MACE-MPA-0 (machine-learned potential) gives CuO$_{2}$ [Fd$\bar{3}$m] a volume of 12 Å³/atom. In experiments on CuO2 (Fmmm), the volume is 18.93 Å³/atom (diffraction).
mBJ gives AlIn$_{3}$N$_{4}$ [Pm] (+2% uniaxial strain along [100], other dimensions held) a mean electron effective mass of 0.16 m_e.
MACE-MPA-0 (machine-learned potential) gives Ru$_{2}$Ti$_{2}$AsP [P$\bar{6}$] a shear modulus (Hill average) of 84.82 GPa, a Young's modulus (Hill average) of 223.6 GPa, an elastic constant C11 of 334.2 GPa, an elastic constant C12 of 133.9 GPa, an elastic constant C13 of 149.6 GPa and an elastic constant C33 of 307.7 GPa.
optB88-vdW gives SnGeBi$_{2}$Te$_{5}$ [Cm] (+3.6% uniaxial strain along [100], other dimensions held) (remark: doubtful: so small a gap may close between the k-points) a calculated band gap of 0.0 eV.
vdW-DF-cx predicts that WS2 [P63/mmc] has a lowest optical phonon at the zone centre (negative if imaginary) of 26.79 cm⁻¹.
PBEsol gives CuAu-ordered InAlAs$_{2}$ [P$\bar{4}$m2] (+1.6% uniaxial strain along [110]) a hole mass (harmonic mean over directions) of 0.103 m_e, an energy relative to the unstrained cell of 1.196 meV/atom and a uniaxial stress, positive in tension of 0.977 GPa.
optB86b-vdW predicts that ReGe$_{2}$ [I4/mmm] (remark: without LO-TO splitting) has a highest zone-center phonon frequency of 254 cm-1.
PBEsol predicts that CdMgAs$_{2}$O$_{7}$ [C2] (on the lattice of MgZnAs2O7) has a mean electron effective mass of 0.36 m_e.
r2SCAN+rVV10 gives tausonite (TiSrO$_{3}$) (+2% uniaxial strain along [110], other dimensions held) a hole mass (harmonic mean over directions) of 1.175 m_e, an energy relative to the unstrained cell of 5.114 meV/atom and a uniaxial stress, positive in tension of 6.782 GPa.
MACE-MPA-0 (machine-learned potential) gives Ge3Hf3N8 [P-6] a bulk modulus of 99 GPa.
PBE+D3(BJ) gives Ti$_{3}$LiS$_{6}$ [P$\bar{3}$m1] a volume of 17 Å³/atom.
TPSS gives Ni$_{7}$Pd$_{2}$Fe$_{2}$Mn [Pmm2] (-0.8% uniaxial strain along [010]) a density of states within about 0.4 eV of the Fermi level of 0.708 states/eV per atom, a spin polarisation near the Fermi level of -46.59 % and a largest spin moment on one atom of 3.623 μB.
MACE-MPA-0 (machine-learned potential) predicts that Al$_{3}$BiO$_{6}$ [Pm] has a formation energy of -2.5 eV/atom.
r2SCAN predicts that Ti$_{4}$Si$_{3}$Ge [P2/m] (+2% biaxial strain in the (100) plane) has a calculated band gap of 0.0 eV.
r2SCAN gives In2GaAlO6 [Cm] ((001)-plane biaxial strain: -2%) a hole mass (harmonic mean over directions) of 2.095 m_e, an energy relative to the unstrained cell of 7.893 meV/atom and a mean in-plane stress, positive in tension of -5.198 GPa.
GW (G0W0 from PBE) predicts that LiRbSO [P3m1] has a calculated smallest direct gap of 2.762 eV.
PBE predicts that RbKH$_{2}$O$_{2}$ [Amm2] (at 6 GPa) has a volume of 14 Å³/atom.
PBE predicts that ScF$_{3}$ [R$\bar{3}$c] has a calculated smallest direct gap of 6.098 eV.
PBEsol predicts that Ge3Si3N8 [P-6] (+1% uniaxial strain along [0001], other dimensions held) has a calculated smallest direct gap of 3.079 eV.
PBE predicts that a sheet of GeBi$_{2}$Te$_{4}$ (-1% uniaxial strain in its plane, at right angles to a shortest lattice vector) has a mean distance to the nearest neighbour of 3.032 Å, a height between the outermost atoms of 11.39 Å, a shortest distance from Ge to its first shell of neighbours of 2.845 Å, a longest distance from Ge to its first shell of neighbours of 2.861 Å and a transverse strain in the plane of 0.278 %.
MACE-MPA-0 (machine-learned potential) predicts that HfZr4Se10 [R-3m] has a shear modulus (Hill average) of 41.58 GPa, a Young's modulus (Hill average) of 106.6 GPa, an elastic constant C11 of 233.3 GPa, an elastic constant C12 of 51.05 GPa, an elastic constant C13 of 28.32 GPa and an elastic constant C33 of 107.7 GPa.
r2SCAN predicts that InSc$_{5}$N$_{6}$ [P2/m] (remark: doubtful) has a static dielectric constant of 45.
PET-MAD-S 1.6 (machine-learned potential) gives In2Ga4PAs5 [Pm] an elastic Debye temperature of 298.9 K.
PBE+D3(BJ) gives SnO [Pmn2$_{1}$] (-1% uniaxial strain along [001]) a lattice constant a of 3.352 Å, a lattice constant b of 5.734 Å, a density of 6.009 g/cm³, a mean distance to the nearest neighbour of 2.150 Å, a shortest distance from O to its first shell of neighbours of 2.150 Å and a longest distance from O to its first shell of neighbours of 2.165 Å. Experiment gives unstrained SnO (P4/nmm) a density of 6.3 g/cm³.